SrAgNiAs2 in I-4m2
functional: DFT-PBE
density of electronic states g(E) within roughly 0.2 eV on either side of the Fermi level: 0.367 states/eV per atom

Ni2SeTe, sheet
functional: DFT-PBEsol
remark: doubtful
E_vac − EF: 4.9 eV

SSeZn2 in P3m1, (0001) biaxial strain, ε = +1%
functional: PBE+U
volume per atom: 22 Å³/atom

Fe7Mn in Cmmm
functional: DFT-PBEsol
magnetic moment: 2.0 Bohr magnetons per atom

AgMn6N2Zn in P4/mmm
functional: DFT-PBEsol
volume per atom: 11 Å³/atom

InGaN2 in P3m1
functional: PBEsol+D3(BJ)
theoretical minimum vertical band gap: 0.342 eV
experimental value: In0.5Ga0.5N (alloy, wurtzite, P63mc): band gap 1.75 eV (film, 295 K, optical absorption)

S2SeTeZn4 in P-4m2
functional: PET-OMat-S (machine-learned potential)
isotropic shear modulus μ (Hill approximation): 27.26 GPa
E_VRH: 70.48 GPa
elastic stiffness c11: 102.9 GPa
elastic stiffness c12: 23.29 GPa
elastic stiffness c13: 44.85 GPa
elastic stiffness c33: 78.39 GPa

tritungsten carbide in Pnma, (010) biaxial strain, ε = -1.6%
functional: DFT-PBEsol
density of electronic states g(E) within roughly 0.4 eV on either side of the Fermi level: 0.444 states/eV per atom
energy difference ΔE with respect to the unstrained lattice: 13.02 meV per atom
average in-plane stress (tensile positive): -9.905 GPa

Mo7N8Ta in P3m1
functional: MACE-MPA-0 (machine-learned potential)
elastic stiffness c44: 169.7 GPa
isotropic Poisson ratio (VRH): 0.307
aggregate compressional wave velocity VP: 7.728 km/s
vt (polycrystal): 4.080 km/s
θD from the mean sound velocity: 627.6 K

Al2AsGaN2 in P3m1
functional: PET-OMat-S (machine-learned potential)
K0: 115 GPa

AlAsInSb in Pmm2, (100) biaxial strain, ε = -0.75%
functional: SevenNet-0+D3(BJ) (machine-learned potential)
volume per atom: 28 Å³/atom

PbSnS2 in R-3m
functional: DFT-PBE
volume per atom: 26 Å³/atom